Simulation summary

Within r2SCAN+U, Fe11CaO16 in P1, triclinic is found to have a volume of 11 A^3/atom.
Pt3Rb2O8 in Pmma, orthorhombic was studied in r2SCAN+rVV10, where its density equals 7.09 g/cm³, its decomposition energy ΔE_d (compound minus competing phases) equals 18 meV per atom and its crystal binding energy relative to isolated atoms equals 4.19 eV atom⁻¹.
LuSr2AsO6 in C2/m, monoclinic was studied in DD-r2SCANH with spin-orbit coupling, where its computed bandgap energy equals 6.9 eV.
Within HSE06, chalcopyrite BeSiAs2 in I-42d is found to have a computed bandgap energy of 1.7 eV.
Pt3Li5 in R-3m, rhombohedral was studied in r2SCAN, where its volume equals 13 A^3/atom.
Experiment gives BaMgSi (P4/nmm) a volume of 27.88 Å³/atom (diffraction). Within r2SCAN+rVV10, BaMgSi in Pnma is found to have a volume of 27 A^3/atom.
Within r2SCAN, Pt7Li in Fm-3m, cubic is found to have a net magnetization of 0.0 μB per atom.
Within r2SCAN, NbSiSe in P4/nmm, tetragonal is found to have a volume of 19 A^3/atom.
Within r2SCAN, Ta2NaRbO6 in Fm-3m, cubic is found to have a K_0 of 209 GPa.
CuY2KS4 in Cmcm, orthorhombic was studied in PBEsol, where its density equals 3.87 g/cm³.
Within r2SCAN+rVV10, ordered Rb0.8Li0.2Cl in P2/m, monoclinic is found to have a density of 3.10 g/cm³ and a crystal binding energy relative to isolated atoms of 3.36 eV atom⁻¹.
When Rb2TiCl6 (Fm-3m) is measured, the volume is 27.13 Å³/atom (diffraction). Within HSEsol, K2PtCl6-type rubidium hexachlorotitanate is found to have a volume of 27 A^3/atom.
K2MgPdF6 in P4/mmm was studied in r2SCAN, where its computed bandgap energy equals 1.9 eV.
Within r2SCAN+U, BaYb2NiO5 in Immm is found to have an E_form of -2.9 eV atom⁻¹.
Bi2Ba4Te in I4/mmm, tetragonal was studied in HSE06, where its E_form equals -1.1 eV atom⁻¹.
Within r2SCAN, rubidium ferrite in I-42d, tetragonal is found to have an E_form of -1.8 eV atom⁻¹.
Within r2SCAN+rVV10, TaHf2O6Br in Cmcm, orthorhombic is found to have a volume of 15 A^3/atom.
Within r2SCAN, AuPtF6 in C2/m, monoclinic is found to have a volume of 15 A^3/atom.
RuSi4P4 in P1, triclinic was studied in r2SCAN, where its density equals 3.70 g/cm³, its decomposition energy ΔE_d (compound minus competing phases) equals -76 meV per atom and its crystal binding energy relative to isolated atoms equals 4.69 eV atom⁻¹.
In the lab, MnFe2O4 (Fd-3m) shows an ordered moment of 4.6 μB (spinel, for Mn, 4.2 K, tetrahedral A-site average, about 81% Mn, rest Fe, neutron diffraction) and a saturation magnetisation of 0.5 T (298 K). Within r2SCAN+rVV10, spinel Mn ferrite in Fd-3m, cubic is found to have a largest site-resolved magnetic moment of 3.86 μB, a μ_0M of 0.78 T, an absolute spin polarisation at the Fermi level of 100 % and an energetic preference for ferromagnetism over the lowest-lying alternative ordering of -299 meV per magnetic atom.
FeMoGe3 in P-4c2, tetragonal was studied in r2SCAN, where its largest site-resolved magnetic moment equals 2.36 μB, its μ_0M equals 0.29 T, its absolute spin polarisation at the Fermi level equals 99 % and its energetic preference for ferromagnetism over the lowest-lying alternative ordering equals 59 meV per magnetic atom.
Within r2SCAN+U, MgFeF4 in Cmmm is found to have a computed smallest direct gap of 3.35 eV.
Tl4CsI5 in P4/mmm, tetragonal was studied in HSE06, where its computed bandgap energy equals 2.5 eV.
BiOHF2 in P2_12_12_1, orthorhombic was studied in HSE06, where its computed bandgap energy equals 5.3 eV.
Within r2SCAN, calciborite (CaB2O4) in Pccn is found to have a net magnetization of 0.0 μB per atom.
Hf3Y2Ca3O12 in P1, triclinic was studied in r2SCAN, where its volume equals 13 A^3/atom.
W2ThYN6 in Imm2, orthorhombic was studied in PBE, where its net magnetization equals 0.0 μB per atom.
Within r2SCAN, Be3Cu2Mg in R3m, rhombohedral is found to have a K_0 of 118 GPa.
When TeO2 (Pbca) is measured, the volume is 15.36 Å³/atom (diffraction). Within r2SCAN, β-tellurium dioxide is found to have a volume of 16 A^3/atom.
Within r2SCAN+rVV10, Cu2BiLiO4 in P4/mmm, tetragonal is found to have a net magnetization of 0.0 μB per atom.
S18Cl2 in C2, monoclinic was studied in r2SCAN+D4, where its volume equals 27 A^3/atom.
Within PBE, lithium zinc antimonide in F-43m, cubic is found to have a net magnetization of 0.0 μB per atom.